Calculations on Cs2LaReN4 (space group P2_1) with r2SCAN yield a shear modulus G of 19 GPa and a Young's modulus (Y) of 50 GPa.
Calculations on Mn3TiO8 (space group P-1) with PBEsol+U, of the electrons alone, at long wavelengths yield an index of refraction of 2.961 and a birefringence magnitude of 0.572.
Calculations on Cs4Ba3Bi(CO3)4SeF3 (space group Pm) with HSE06 with spin-orbit coupling yield a HSE06 spin splitting at the conduction band minimum of 924 meV, a HSE06 linear spin-splitting constant α_CBM of 8.86 eV Å, a Rashba contribution to the spin texture at the conduction band edge (HSE06) of 51 %, a proportion of conduction band edge spin polarization along one axis, HSE06 hybrid functional of 100 %, an overall weight of one spin axis in the CB-edge spin texture with the HSE06 hybrid functional of 100 % and a ΔE_valley (VBM, HSE06) of 0.000 meV.
Calculations on AuAlO2 (space group P42/mmc) with HSE06 yield a computed minimum direct band gap of 3.02 eV and a computed SOC-corrected band gap of 1.99 eV.
With Boltzmann equation in r²SCAN+rVV10, we obtain for Rb2PdSnTe4 (space group I4/mcm) (temperature: 300) an isotropically averaged lattice contribution to the thermal conductivity at 300 K (vdW-corrected r2SCAN) of 0.86 W/m·K, a 300 K lattice thermal conductivity (LTC) in the lowest-κ direction from r2SCAN Boltzmann transport calculations of 0.58 W/m·K, a ratio of maximum to minimum directional lattice thermal conductivity at 300 K from the Boltzmann transport equation with the r2SCAN functional of 2.48, a mean relative spectral width of the phonon modes at 300 K from Boltzmann transport theory at the r²SCAN level of 2.98 % and a ratio of coherence conductivity κ_c to total lattice thermal conductivity κ_L at 300 K (BTE with the r2SCAN functional) of 12.72 %.
Calculations on W2O3(PO4)2 (space group R-3m) with r²SCAN+U yield a crystallographic density D_x of 5.37 g/cc and an energy relative to the most stable decomposition products of 85 meV per atom.
Calculations on Ge(SO4)2 (space group C2/c) with r²SCAN+rVV10 yield a shear modulus G of 13 GPa and a Young's modulus (Y) of 31 GPa.
With r²SCAN+U, we obtain for CuRu3O12 (space group R3c) a crystallographic density D_x of 3.12 g/cc and an energy relative to the most stable decomposition products of 63 meV per atom.
With fully quasi-harmonic phonons in HSE06 (with r²SCAN's k-mesh correction), we obtain for orthorhombic-I ZrO2 (space group Pbca) a full-QHA orientation-averaged linear expansion coefficient α_L at 300 K with the HSE06 hybrid functional of 5.6 ×10⁻⁶ K⁻¹. Measurements on ZrO2 (P21/c) find a linear thermal expansion coefficient of 7.07 10⁻⁶/K (295 K, compiled room-temperature measurements).
Calculations on PrSb3S6 (space group P21/m) with HSE06 (remark: 4f levels left out) yield a computed band gap E_g of 1.52 eV.
With r²SCAN+U, we obtain for Cr5O12 (space group Pbcn) a largest site-resolved magnetic moment of 2.33 μ_B, a net magnetization of 0.00 T and an energy of the lowest non-ferromagnetic order relative to the ferromagnetic state of -12.4 meV per magnetic atom.
Calculations on CaZn2Al2Ge2 (space group P-3m1) with r2SCAN yield a crystallographic density D_x of 4.29 g/cc, an energy relative to the most stable decomposition products of 31 meV per atom, a cohesive energy of 3.17 eV atom⁻¹ and a total DOS at the Fermi energy of 0.10 per eV per atom.